Calculated properties

| Formula | Space group | Theory | Remark | Volume [Å³/atom] | expt. |
|---|---|---|---|---|---|
| InGa2AlO6 | R3 | SevenNet-l3i5 (machine-learned potential) | - | 10.5 | - |
| ordered InP0.5As0.5 | P3m1 | optB88-vdW | - | 28.4 | - |
| InGa5P3As3 | Cm | PBEsol | - | 22.2 | - |
| Bi4Sb2Te9 | C2/m | rVV10 | - | 35.7 | - |
| GaAl5As6 | Pmm2 | GFN1-xTB (tight binding) | - | 22.0 | - |
| Na2Li2SeS3 | P3m1 | PET-OMat-S (machine-learned potential) | - | 20.5 | - |
| RuRhAgAl | F-43m | PBE | - | 14.8 | - |
| CaSn | Cmcm | PBEsol | - | 29.4 | - |
| Mg4ZnO5 | Immm | rigid-ion Morse (force field) | - | 9.4 | - |
| Sc4MgZnS8 | F-43m | PBEsol | - | 20.6 | - |
| ZrNb3C4 | R-3m | PBE | - | 11.7 | - |
| HfZrTi2O8 | Imm2 | PET-OMat-S+D3(BJ) (machine-learned potential) | - | 11.6 | - |
| tetragonal SrHfO3 | I4/mcm | PBE | - | 13.9 | - |
| In3Ga3Al2N8 | Cm | PBE | - | 13.0 | - |
| CdHg3SeTe3 | R3m | Stillinger-Weber (force field) | - | 32.3 | - |
| CsRbPtCl6 | F-43m | PBE | - | 31.0 | - |
| TiGeO4 | Cmmm | rigid-ion Morse (force field) | - | 9.9 | - |
| RuPt2RhNi2 | C2 | PBEsol | - | 13.1 | - |
| MgGeO3 | R32 | r2SCAN | - | 9.6 | MgGeO3 (C2/c): volume = 10.88 Å³/atom (293 K, diffraction) |
| beta-Si3N4 | - | PET-MAD-S 1.6 (machine-learned potential) | - | 10.4 | volume = 10.40 Å³/atom (295 K, diffraction) |
| H4MgZnO4 | C2/m | PBE+D3(BJ) | - | 8.1 | - |
| Co2AlSi2 | P-3m1 | MACE-MPA-0 (machine-learned potential) | - | 12.4 | - |
| MoAl5 | P6_322 | MACE-MPA-0 (machine-learned potential) | - | 15.2 | volume = 15.43 Å³/atom (diffraction) |
| corundum-type V2O3 | R-3c | PET-OMat-S (machine-learned potential) | doubtful: it relaxed to a cell whose proportions differ from the given one's by over 8% | 10.7 | volume = 9.88 Å³/atom (diffraction) |